Computed values

formula; symmetry; functional; remark; energy of formation [eV/atom]; observed
Pt1 S6 Te2; C2/m, #12; rev-vdW-DF2; -; -0.17; -
chalcopyrite CdGeAs2; -; HSE06; -; -0.16; formation enthalpy -64.8 kJ/mol
Zr2Al3; Fdd2; WC; doubtful: it includes the strain energy of another functional's geometry; -0.53; formation enthalpy -298 kJ/mol (orthorhombic Al3Zr2 type (oF40), 298 K, solution calorimetry in liquid Al)
Al5 Co4 V1; P4/mmm, #123; r²SCAN+rVV10; -; -0.48; -
Ni2 Pt1 Zn3 Zr3; P-62m, #189; PBEsol; -; -0.56; -
Mg3 S5 Se1 Zn3; Cm, #8; MS2; doubtful: it includes the strain energy of another functional's geometry; -1.14; -
BaAl4O7; Pmn21; SevenNet-l3i5+D3(BJ) (machine-learned potential); -; -3.07; -
Rh2 Sc7 Se2; Imm2, #44; HSE06; doubtful: it includes the strain energy of another functional's geometry; -1.16; -
Al6 Cu1 Ni2 Rh3; C2/m, #12; r²SCAN+rVV10; -; -0.80; -
RbZn2BO3Cl2; R32; r²SCAN+D3(BJ); -; -2.05; -
O7 Sb2 Si2; C2/m, #12; r²SCAN; -; -2.20; -
MoBr4; C2/m; vdW-DF; -; -0.90; MoBr4 (phase not stated): formation enthalpy -0.666 eV/atom (298 K)
Al1 Bi1 Nb1 O8 Ta1; P2, #3; MACE-MPA-0+D3(BJ) (machine-learned potential); -; -2.62; -
Cd2 O1 Se1; I-42d, #122; LDA; doubtful: it includes the strain energy of another functional's geometry; -0.80; -
Pb2 S1 Se2 Sn1; Imm2, #44; LDA; doubtful: it includes the strain energy of another functional's geometry; -0.52; -
Ag1 Ga1 Hg2 S4; I-42m, #121; PET-OMat-S (machine-learned potential); -; -0.32; -
Nb1 Si2 Ti3; Fmm2, #42; PBEsol; -; -0.73; -
Ga2 Se2 Te1; P1, #1; r²SCAN; -; -0.59; -
Bi2 Eu3 F4 S4; I4/mmm, #139; rVV10; -; -2.45; -
SrPdZnGe2; I-4m2; r²SCAN; -; -0.60; -
Sc4Sb4SeS3; I4mm; HSE06; doubtful: it includes the strain energy of another functional's geometry; -1.21; -
C2 O1 Sc8; C2/m, #12; HSE06; doubtful: it includes the strain energy of another functional's geometry; -0.84; -
Ag1 Al1 Zr1; P-6m2, #187; r²SCAN+rVV10+SOC; doubtful: it includes the strain energy of another functional's geometry; -0.33; -
Au1 Pd8 Sn6; R-3, #148; PET-OMat-S (machine-learned potential); -; -0.43; -
Ir1 Ti1 V2; Ama2, #40; PBEsol; -; -0.53; -
Ag4 Pd5 Pt1; P4/mmm, #123; HSE06; doubtful: it includes the strain energy of another functional's geometry; -0.08; -
Mg3 O8 V2; R-3m, #166; LDA; doubtful: it includes the strain energy of another functional's geometry; -2.90; -
Ir3 Zn2; R-3m, #166; HSE06; doubtful: it includes the strain energy of another functional's geometry; -0.16; -
Ag3 Gd3 Ge2 Si1; P-6, #174; r²SCAN; -; -0.64; -
Ag2 Ca1 Ge1 S4; I222, #23; PET-OMAD-S (machine-learned potential); -; -0.71; -
ordered In0.4Ga0.2Al0.4As; C2/m, #12; PBEsol; -; -0.11; -
LaFI2; P63/mmc; rVV10; doubtful: it includes the strain energy of another functional's geometry; -2.77; -